compound  space group  system  theory  remark  result  observed
MgGe2S2Se  I4/mmm, no. 139  -  MGGAC  -  electron effective mass 0.18 m0  -
AgRhPbS4  Imma, no. 74  -  optB88-vdW  -  theoretical minimum direct band gap 0.185 eV  -
Ti2WAl9  Fmmm, no. 69  -  DFT (LDA)  -  mean density of states in a window of roughly ±0.4 eV centred on E_F 0.303 states/eV per atom  -
NbAg4  I4/m, no. 87  under biaxial strain of -3% in the (001) plane  DFT (LDA)  -  mean density of states in a window of roughly ±0.2 eV centred on E_F 0.762 states/eV per atom; E_strain 13.10 meV per atom; average in-plane stress (tensile positive) -5.825 GPa  -
TiRu3C  Pm-3m  on the lattice of ZrRu3C  DFT-r2SCAN  -  lowest zone-centre optic mode frequency (negative when imaginary) 48.34 1/cm; electron-phonon coupling constant λ 0.306; electronic mean free path at T = 300 K 7.956 nm  -
ScInAlN3  P3m1, no. 156  -  WC  -  theoretical band gap E_g 1.60 eV  -
Mg2HgN2  C2/m, no. 12  -  r²SCAN+rVV10  -  electron effective mass 0.29 m0  -
SrMg2InGe  I4mm, no. 107  -  DFT-r2SCAN  -  mean density of states in a window of roughly ±0.2 eV centred on E_F 0.243 states/eV per atom; orientationally averaged unscreened plasma frequency 4.116 eV; ħω_p,ab 4.707 eV; c-axis unscreened plasma energy 2.553 eV; bulk resistivity × MFP, directional mean 24.96 10⁻¹⁶ Ω m²; in-plane ρλ product 19.36 10⁻¹⁶ Ω m²  -
SrLaAu2P2  P-3m1, no. 164  in the unit cell of SrLaPt2P2  DFT-HSE06  -  lowest zone-centre optic mode frequency (negative when imaginary) 63.36 1/cm  -
La2RuCuZn4  Amm2, no. 38  -  DFT-PBEsol  -  formation enthalpy -0.28 eV/atom  -
CaZnPH  R-3m, no. 166  -  DFT-HSE06  -  theoretical minimum direct band gap 3.018 eV  -
Sr2NiZnN  P4/mmm, no. 123  -  DFT-r2SCAN  -  formation enthalpy -0.38 eV/atom  -
InPO2S2  P1, no. 1  in the unit cell of GaPO2S2  MS2  -  theoretical band gap E_g 2.83 eV  -
MnSe  Cmc21  -  DFT-HSE06  -  volume per atom 25.9 A^3/atom  MnSe (P63mc): volume = 24.70 Å³/atom (diffraction)
A15 Mo3Sn  -  under biaxial strain of +1.6% in the (110) plane  TM  -  theoretical band gap E_g 0.00 eV  -
Al3SbAs2  I-4m2, no. 119  -  DFT-r2SCAN  -  volume per atom 25.0 A^3/atom  -
Ba4Mg2BiAsSb2  Pm, no. 6  -  DFT-HSE06  -  theoretical band gap E_g 1.10 eV  -
Mg2PtSn  P63/mmc  -  r²SCAN+D3(BJ)-ATM  -  volume per atom 19.2 A^3/atom  -
RbBiSTe  R3m  -  DFT-r2SCAN  -  volume per atom 33.7 A^3/atom  -
full-Heusler Co2FeSi  -  under biaxial strain of +0.75% in the (001) plane  WC  -  magnetization M 1.31 Bohr magnetons per atom  unstrained Co2FeSi (L2_1 Heusler, Fm-3m): saturation moment per atom = 1.492 μB (5 K, SQUID magnetometry)
Ba3SrMg2S6  Cm, no. 8  -  DFT-PBEsol  -  formation enthalpy -1.85 eV/atom  -
TaRh2Al  I4/mmm  -  DFT-HSE06  -  mean density of states in a window of roughly ±0.2 eV centred on E_F 0.141 states/eV per atom  -
CaS2  Immm, no. 71  in the unit cell of BaS2  DFT-HSE06  -  theoretical minimum direct band gap 3.021 eV  -
SrRh2SiAs  I4mm, no. 107  -  PET-OMAD-S (machine-learned potential)  -  volume per atom 17.8 A^3/atom  -
TiGeTe4  P2_12_12, no. 18  -  optB86b-vdW  doubtful: it includes the strain energy of another functional's geometry  alloy formation enthalpy from the Pbcn parent compounds GeTe2 and TiTe2 10.21 meV per atom  -
ordered Ge0.5Si2.5N4  F-43m, no. 216  -0.8% strain applied along the [111] axis  RS-DDH  -  theoretical band gap E_g 5.12 eV  -
ordered GaP0.25Sb0.75  P-4m2, no. 115  -  DFT-r2SCAN  -  cell parameter a 4.220 angstrom; c-axis lattice parameter 11.91 angstrom; ρ_calc 5.287 g/cc; mean nearest-neighbour distance 2.563 angstrom  -
CaMg3Se4  Cm, no. 8  -  DFT (LDA)  -  theoretical minimum direct band gap 2.307 eV  -
Sr2Au4ZnGaIn2  C222, no. 21  -  DFT-HSE06  -  mean density of states in a window of roughly ±0.2 eV centred on E_F 0.413 states/eV per atom  -
Y2ZnSb4  P-4m2  -  PET-OMAD-S (machine-learned potential)  without LO-TO splitting  highest-frequency Γ mode without LO–TO splitting 190 1/cm  -
IrPtNi2Si2  P4mm, no. 99  -  DFT-HSE06  -  stiffness matrix element C33 416.4 GPa; stiffness matrix element C44 94.96 GPa; Hill-averaged Poisson ratio 0.351; polycrystalline longitudinal sound velocity 5.370 km/s; transverse sound velocity v_t of the polycrystalline aggregate 2.575 km/s; Debye temperature (elastic) 373.6 K  -
SnGeSi  P3m1, no. 156  under biaxial strain of +2% in the (0001) plane  DFT-r2SCAN  -  cell parameter a 4.257 angstrom; c-axis lattice parameter 10.15 angstrom; ρ_calc 4.576 g/cc; mean nearest-neighbour distance 2.518 angstrom; min. Si–1NN distance 2.349 angstrom; longest Si bond length in the first coordination shell 2.607 angstrom  -